Computed values

HSE06@PBE predicts that SrCdSbF (100) [P4/nmm] (film 6.6 angstroms in thickness) has an ionisation energy of 3.40 eV.
PBEsol predicts that Ag substituting for Pt in Li2PtH4 [I4/mmm] (1 in 4) has a computed largest gap near E<sub>F</sub> of 0.812 eV and a computed HOMO-LUMO energy gap ΔE<sub>HL</sub> of 0.000 eV.
r2SCAN gives Si4Sn3Ge [P-43m] a compression modulus of 68 GPa.
PBEsol predicts that a 2D form of ordered Sc<sub>2</sub>SeTe<sub>1.5</sub>S<sub>0.5</sub> has a ⟨d<sub>NN</sub>⟩ of 2.720 Å, a thickness between the outermost atoms of 6.617 Å, a unit-cell edge length a of 3.907 Å, a b of 6.799 Å, a mean interatomic distance between tellurium and its 3 nearest neighbouring atoms of 2.839 Å and a mean interatomic distance between sulfur and its 3 nearest neighbouring atoms of 2.779 Å.
PBE predicts that ordered Ge<sub>0.5</sub>Si<sub>0.5</sub>O<sub>2</sub> [C222<sub>1</sub>] has a unit-cell edge length a of 7.179 Å, a b of 7.186 Å, a unit-cell edge length c of 7.119 Å, a density of 2.979 g cm⁻³, a ⟨d<sub>NN</sub>⟩ of 1.655 Å and a mean interatomic distance between germanium and its 4 nearest neighbouring atoms of 1.756 Å.
PBE predicts that ordered In<sub>0.5</sub>Al<sub>0.5</sub>N [P3m1] has a unit-cell edge length a of 3.344 Å and a unit-cell edge length c of 10.96 Å.
SCAN gives SnSi3Ge2C2 [Cm] (remark: doubtful: it includes the strain energy of another functional's geometry) an excess enthalpy over a mechanical mixture of Cm SnSi<sub>3</sub>Ge<sub>4</sub> and Cm SnSi<sub>3</sub>C<sub>4</sub> of 33.83 meV atom⁻¹.
In experiments on BiSeI (Pnma), the volume is 32.34 Å³/atom (293 K, diffraction). PBE predicts that BiSeI [Pnma] has a volume per atom of 37.7 Å³ per atom.
PBEsol predicts that Mg3CTe [Pm-3m] has a unit-cell edge length a of 4.458 Å.
PBE+U gives α-V<sub>2</sub>O<sub>5</sub> (010) [Pmmn] (film 11.5 angstroms in thickness) (remark: doubtful: it includes the strain energy of another functional's geometry) a surface formation energy of 0.61 J/m^2.
WC gives the Al<sub>Ga</sub> defect in stannite-type CuZn<sub>2</sub>GaS<sub>4</sub> (1/4 substitution) (remark: doubtful: it includes the strain energy of another functional's geometry) a substitutional energy of -0.95 eV.
MACE-MPA-0+D3(BJ) (machine-learned potential) predicts that a neutral Ge vacancy (4-fold site) in Ge4SnSiN8 [R3m] (28-atom cell, from the pure elements) has a formation energy of 6.61 eV.
PBE predicts that the Si<sub>As</sub> defect in Li<sub>2</sub>Mg<sub>3</sub>As<sub>2</sub>S [P4/mmm] (1/8 substitution) has a substitutional energy of 1.88 eV.
r2SCAN predicts that a neutral Si vacancy (site 2 of 2) in MoSiC2 [P3m1] (32-atom cell) has a density of electronic states g(E) within roughly 0.4 eV on either side of the Fermi level of 0.421 states/eV per atom.
r2SCAN+D3(BJ) predicts that Al (311) [Fm-3m] (film 10.9 angstroms in thickness) has a density of electronic states g(E) within roughly 0.2 eV on either side of the Fermi level of 0.414 states/eV per atom.
In experiments on FeBr2 (P-3m1), the ordered moment is 3.9 μB (for Fe). LDA gives CdI2-type FeBr<sub>2</sub> a density of electronic states g(E) within roughly 0.4 eV on either side of the Fermi level of 0.944 states/eV per atom, a spin polarization near E<sub>F</sub> of -97.96 % and a maximum local spin moment of 3.339 μB.